PBEsol gives a sheet of NbSe2 an average nearest-neighbour interatomic distance of 2.588 Å, a thickness t measured between outermost atomic centres of 3.345 Å, a unit-cell edge length a of 3.421 Å and an average nearest-neighbor distance at the 6-coordinate Nb site of 2.588 Å.

PBE gives MgSiO3 (R32, No. 155) (-2.4% uniaxial strain along [1-100]) a unit-cell edge length a of 4.818 Å, a lattice constant c of 12.95 Å, a crystal density of 3.780 g cm⁻³, an average nearest-neighbour interatomic distance of 1.840 Å, a shortest bond length from Si to its first coordination sphere of 1.796 Å and a distance from Si to its farthest first-shell neighbor of 1.844 Å. As measured, unstrained MgSiO3 (enstatite, Pbca) has a density of 3.25 g/cm³ (natural gem material, typical value).

TPSS gives Mo3ReS4Se4 (Pm, No. 6) (+2.4% biaxial strain in the (001) plane) a density of states within about 0.4 eV of the Fermi energy of 0.278 states/eV per atom.

r2SCAN gives corundum-type V2O3 (R-3c, No. 167) (no spin) (remark: doubtful) a density of states within about 0.4 eV of the Fermi energy of 0.954 states/eV per atom.

r2SCAN predicts that Sr4ZrTi3O12 (Pmmm, No. 47) (+1% biaxial strain in the (010) plane, other dimensions held) (remark: doubtful) has a hole eff. mass (directional harmonic avg.) of 1.282 mₑ.

r2SCAN predicts that CoCr2VO6 (C2, No. 5) has a net spin moment of 0.00 Bohr magnetons per atom.

PBE gives Sr2TiNbO6 (P4/mmm, No. 123) (-3% biaxial strain in the (001) plane, other dimensions held) an average nearest-neighbour interatomic distance of 2.105 Å, a shortest bond length from Sr to its first coordination sphere of 2.704 Å and a distance from Sr to its farthest first-shell neighbor of 2.878 Å.

PBE+D3(BJ) gives In3Ga4AlSe8 (P3m1, No. 156) (-1% uniaxial strain along [1-100]) a hole eff. mass (directional harmonic avg.) of 0.217 mₑ, an energy relative to the unstrained structure of 0.632 meV atom⁻¹ and a tension-positive uniaxial stress of -0.725 GPa.

PET-MAD-S 1.6 (machine-learned potential) gives a sheet of Bi2Te2Se (+1.5% biaxial strain in its plane) an energy relative to the unstrained structure of 2.839 meV atom⁻¹ and a mean in-plane stress (σxx + σyy)/2 (negative in compression) of 0.905 N/m.

PBEsol gives cubic Ag2O (Pn-3m, No. 224) (-0.8% biaxial strain in the (110) plane) (remark: without LO-TO splitting) a highest Γ-point phonon frequency of 571 cm^-1. As measured, unstrained Ag2O (Pn-3m) has a highest zone-centre phonon of 540 cm⁻¹ (powder, 300 K, far-infrared absorption).

r2SCAN gives Ti2SnO6 (C2, No. 5) (+2% biaxial strain in the (001) plane, other dimensions held) (remark: doubtful) a hole eff. mass (directional harmonic avg.) of 4.554 mₑ.

PBEsol predicts that KCuTiN2 (P-4m2, No. 115) (on the lattice of RbCuTiN2) has an average nearest-neighbour interatomic distance of 2.190 Å and an average nearest-neighbor distance at the 10-coordinate K site of 3.220 Å.

PBE gives TaNb3P4 (Pm, No. 6) (-0.5% uniaxial strain along [001]) a unit-cell edge length a of 6.390 Å, a cell parameter along the b axis of 3.346 Å, a lattice constant c of 6.556 Å, a crystal density of 7.041 g cm⁻³, an average nearest-neighbour interatomic distance of 2.451 Å and a shortest bond length from Ta to its first coordination sphere of 2.395 Å.

PBE+D3(BJ) predicts that AlCl3 (C2/m, No. 12) (-1% uniaxial strain along [010]) (remark: without LO-TO splitting) has a highest Γ-point phonon frequency of 444 cm^-1.

rigid-ion Morse (force field) gives MgGeO3 (C2/m) (+1% biaxial strain in the (001) plane) a volume per atom of 11.2 Å3/atom. Experimentally, unstrained MgGeO3 (C2/c) has a volume of 10.88 Å³/atom (293 K, diffraction).

r2SCAN predicts that HgZnTe2 (R3m) has a theoretical energy band gap of 0.25 eV.

PBEsol gives SnSi2O6 (C2, No. 5) (-1.2% biaxial strain in the (100) plane) a theoretical energy band gap of 3.31 eV.

PBE gives GaAl3P2Sb2 (P-4m2, No. 115) a bulk elastic modulus of 63 GPa.

PBE gives MgCdSn2O4 (Amm2) a unit-cell edge length a of 3.257 Å, a cell parameter along the b axis of 9.050 Å, a lattice constant c of 8.534 Å, a crystal density of 5.786 g cm⁻³ and an average nearest-neighbour interatomic distance of 2.137 Å.

PBE predicts that cubic CaZrO3 has a crystal density of 4.233 g cm⁻³, an average nearest-neighbour interatomic distance of 2.235 Å, a unit-cell edge length a of 4.128 Å and an average nearest-neighbor distance at the 12-coordinate Ca site of 2.919 Å. As measured, it has a = 4.02 Å (diffraction). As measured, CaZrO3 (perovskite type, Pnma) has a density of 4.621 g/cm³ (X-ray cell volume).

TPSS predicts that perovskite BaSnO3 (started as R3m) (remark: doubtful: it includes the strain energy of another functional's geometry) has a heat of formation of -2.27 eV per atom.

PBEsol gives chalcopyrite CuInSe2 (at 2 GPa) a unit-cell edge length a of 5.709 Å, a lattice constant c of 11.50 Å, a crystal density of 5.959 g cm⁻³, an average nearest-neighbour interatomic distance of 2.427 Å, a shortest bond length from Cu to its first coordination sphere of 2.370 Å and a distance from Cu to its farthest first-shell neighbor of 2.370 Å. Measurements on CuInSe2 (chalcopyrite, I-42d) at ambient pressure find a = 5.785, c = 11.57 Å (298 K) and a density of 5.65 g/cm³.

WC gives Ca3WO6 (R-3, No. 148) (remark: doubtful) a hole eff. mass (directional harmonic avg.) of 3.876 mₑ.

PBE gives Pd3GaBiS2 (R-3m) a density of states within about 0.2 eV of the Fermi energy of 0.426 states/eV per atom.

rev-vdW-DF2 gives CsScCl4 (P42/nmc) (-2% biaxial strain in the (001) plane) a hole eff. mass (directional harmonic avg.) of 1.907 mₑ.

PET-OMat-S (machine-learned potential) gives PbFe2HfO6 (R32, No. 155) a volume per atom of 12.0 Å3/atom.

PBEsol predicts that Ta3CrN4 (C2/m) (at 10 GPa) has a volume per atom of 9.7 Å3/atom.

PBE+U gives Pb2MnWO6 (R-3m) a net spin moment of 0.00 Bohr magnetons per atom.

PBE gives Ni3AuSi6 (R-3m) a volume per atom of 14.0 Å3/atom.

PBE+D3(BJ) predicts that Bi2O2Te (I4/mmm) (remark: doubtful: it includes the strain energy of another functional's geometry) has a heat of formation of -0.96 eV per atom.

MACE-MPA-0 (machine-learned potential) predicts that FeIrPd2 (Fm-3m, No. 225) has a c11 of 120.0 GPa, a c12 of 220.7 GPa and a c44 of 98.80 GPa.

PBEsol predicts that a two-dimensional crystal of CoMoS2Se2 (+3% uniaxial strain in its plane, at right angles to a shortest lattice vector) has a workfunction of 4.99 eV.